According to WC, MgHgSi2P4 (space group I-4) has an E_form of -0.29 eV atom⁻¹. According to DFT (LDA), Au1 Ca1 Si1 Zn2 (space group I4mm, tetragonal) has a density of states N(E) averaged over approximately EF ± 0.2 eV of 0.309 states/eV per atom. According to DFT (LDA), Zr2S (space group P63/mmc) (+0.75% uniaxial strain along [0001]) has an atomic volume of 19.3 Å³ per atom. At the SG4 level, Al1 Hf2 Si2 (space group Immm, orthorhombic) (+1.6% biaxial strain in the (010) plane) shows a density of states N(E) averaged over approximately EF ± 0.2 eV of 0.417 states/eV per atom, an E(ε) − E(0) of 6.674 meV/atom and an average of the two in-plane principal stresses (tension taken as positive) of 3.926 GPa. At the DFT (r2SCAN) level, Ca2 Cu1 O3 (space group Immm, orthorhombic) (+1% biaxial strain in the (100) plane) shows a minimum optical phonon frequency ω_min at the Γ point (imaginary modes negative) of 161.8 cm^-1. According to DFT (LDA), InSi2 (space group R-3m) has an atomic volume of 20.3 Å³ per atom. At the hybrid DFT (HSE06) level, Ga1 Mg4 Pd1 (space group I422, tetragonal) shows an E_form of -0.41 eV atom⁻¹. At the DFT (LDA) level, Hf2 Se3 Ta1 Te3 (space group P3m1, trigonal) (-4.5% biaxial strain in the (0001) plane, other dimensions held) (remark: doubtful) shows a density of states N(E) averaged over approximately EF ± 0.2 eV of 0.474 states/eV per atom. According to vdW-DF-cx, Ta2Pd (space group P4/nmm) (remark: doubtful: it includes the strain energy of another functional's geometry) has an E_form of -0.26 eV atom⁻¹. According to hybrid DFT (HSE06), F1 N2 Rb2 (space group C2/m, monoclinic) has a density of states N(E) averaged over approximately EF ± 0.4 eV of 0.346 states/eV per atom. According to DFT (r2SCAN), ordered Mg0.125Hg0.25Zn0.625S (space group P3m1, trigonal) has a theoretical band gap of 1.09 eV. At the r2SCAN+D3(BJ)-ATM level, Ca3 Cd1 O4 (space group Pmmm, orthorhombic) (remark: without LO-TO splitting) shows a highest phonon wavenumber at q = 0 (without LO–TO splitting) of 471 cm^-1. According to SevenNet-l3i5 (machine-learned potential), MgV2Se4 (space group C2/m) has an E_form of -0.85 eV atom⁻¹. Measurements on TiS (P63/mmc) find a volume of 15.18 Å³/atom (diffraction). According to AM05+SOC, NiAs-type TiS has an atomic volume of 14.2 Å³ per atom. At the PET-OMat-S (machine-learned potential) level, Ta2W4Mo (space group R-3m) (remark: without LO-TO splitting) shows a highest phonon wavenumber at q = 0 (without LO–TO splitting) of 228 cm^-1. At the hybrid DFT (HSE06) level, Al5 As1 Nb3 (space group C2, monoclinic) shows a Debye temperature from elastic constants of 500.9 K. According to DFT (PBEsol), GaAlB2As4 (space group Cm) (remark: doubtful) has an ε(0) of 13.1. At the vdW-DF-cx level, Cd1 Cl6 Na2 Pb1 (space group R3, rhombohedral) shows a directional harmonic mean hole mass ⟨1/mh*⟩⁻¹ of 1.826 m_0. According to r2SCAN+D4, La2InCuSi2 (space group P-6m2) (on the lattice of La2AgCuSi2) has a density of states N(E) averaged over approximately EF ± 0.2 eV of 0.672 states/eV per atom. At the SCAN+rVV10 level, ordered Si0.5Ge0.375Sn0.125 (space group Cm, monoclinic) (-3% biaxial strain in the (001) plane, other dimensions held) shows a theoretical band gap of 0.00 eV. According to DFT (r2SCAN), Au1 Cl6 In1 Zr1 (space group P3m1, trigonal) (remark: doubtful) has a directional harmonic mean hole mass ⟨1/mh*⟩⁻¹ of 1.070 m_0. At the LC-ωPBE level, ordered CsBr0.75I0.25 (space group Cmmm, orthorhombic) shows a bulk elastic modulus of 10 GPa. According to PET-OMat-S (machine-learned potential), Co1 La1 P1 (space group I41md, tetragonal) (+1.6% biaxial strain in the (001) plane) has an E(ε) − E(0) of 4.555 meV/atom and an average of the two in-plane principal stresses (tension taken as positive) of 2.334 GPa. According to DFT (PBEsol), Cd1 K2 O2 (space group I4/mmm, tetragonal) has a direction-averaged n(0) of 1.811. At the r2SCAN+rVV10 level, In3Al2P4Sb (space group R3m) (+3% biaxial strain in the (0001) plane) shows an E(ε) − E(0) of 19.14 meV/atom and an average of the two in-plane principal stresses (tension taken as positive) of 3.918 GPa. According to DFT (PBEsol), In2 Ni6 Sc3 Zn1 (space group Immm, orthorhombic) has a speed of sound (shear waves, polycrystal) of 2.666 km s⁻¹ and a Debye temperature from elastic constants of 366.8 K. According to PBEsol+DMFT, Cd1 Mn2 O6 Ti1 (space group R3, rhombohedral) has a highest long-lived on-site d-electron moment in the paramagnetic (PM) phase of 4.786 Bohr magnetons and a largest instantaneous d-electron local moment of 4.809 Bohr magnetons. According to hybrid DFT (HSE06), ordered Cs0.5KRb0.5AuP (space group Pm, monoclinic) (+1% biaxial strain in the (001) plane) has a longest Rb–X distance (X = first-shell neighbor) of 4.098 Å and an ε⊥ (normal to the (001) plane) of -1.162 %. According to DFT (r2SCAN), ordered Hg0.25Zn0.75S0.75Se0.25 (space group R3m, rhombohedral) has an atomic volume of 21.8 Å³ per atom. According to PET-OMAD-S (machine-learned potential), Cu2 In1 Sr2 (space group Immm, orthorhombic) has a bulk elastic modulus of 41 GPa. According to DFT (r2SCAN), Ge1 In1 Sc1 Te3 (space group C2, monoclinic) has a frequency of the highest optical mode at Γ in the computed cell of 215.8 cm^-1. At the r2SCAN+D3(BJ) level, MgCl2 (space group P63mc) (remark: without LO-TO splitting) shows a highest phonon wavenumber at q = 0 (without LO–TO splitting) of 405 cm^-1.